PBEsol predicts that CoO6RuV2 (space group R3) (+2% biaxial strain parallel to (0001)) has a net moment of 0.30 μB per atom.
PBE0 predicts that CsRbMnCl4 (space group I4mm) (spins alternating (101) planes) has a largest spin moment on one atom of 4.578 μB.
PET-MAD-S 1.6 (machine-learned potential) predicts that CdN2RbY (space group P222) has an energy relative to the P-4m2 order of 105.0 meV/atom.
LDA gives Ga2InN5Sc2 (space group R-3m) a volume of 10.5 Å³ per atom.
PBEsol predicts that BeCdHgSe3 (space group P3m1) has a volume of 24.4 Å³ per atom.
PBE predicts that L12-ordered Fe3Pd has an energy of formation of 0.05 eV per atom.
LDA predicts that AlO3Sc (space group R3) (-1.5% biaxial strain in (0001), no Poisson relaxation) (remark: doubtful) has a hole mass (harmonic mean over directions) of 3.380 m_e.
PBE gives Te5Tl2 (space group I4/m) a volume of 37.7 Å³ per atom.
PBE gives rock-salt NV a density of states within about 0.2 eV of the Fermi level of 0.874 states/eV per atom, a mean Fermi velocity of 4.254 10⁵ m/s, a shear modulus (Hill average) of 158.0 GPa, a Young's modulus (Hill average) of 406.2 GPa, an elastic constant C11 of 617.3 GPa and an elastic constant C12 of 165.0 GPa. Measurements on NV (Fm-3m) find a shear modulus of 159 GPa (isotropic average) and a Young's modulus of 380 GPa (cubic, 298 K). Measurements on NV (cubic, Fm-3m) find a C11 of 537 GPa (epitaxial single-crystal film on MgO(001), 2.6 um thick, SAW velocity directional variation) and a C12 of 142 GPa (epitaxial single-crystal film on MgO(001), 2.6 um thick, SAW velocity directional variation).
PBE predicts that C3HfTa2 (space group I4/mmm) has an energy of formation of -0.78 eV per atom.
LDA gives O6Pb2TiZr (space group Pmm2) (-0.75% biaxial strain parallel to (100)) a mean electron mass of 0.30 electron masses.
B3LYP predicts that Ruddlesden–Popper KLaO4Ti (under 5 GPa) has a calculated smallest direct gap of 4.584 eV. In the lab, KLaO4Ti (P4/nmm) at ambient pressure shows a band gap of 4.09 eV (powder).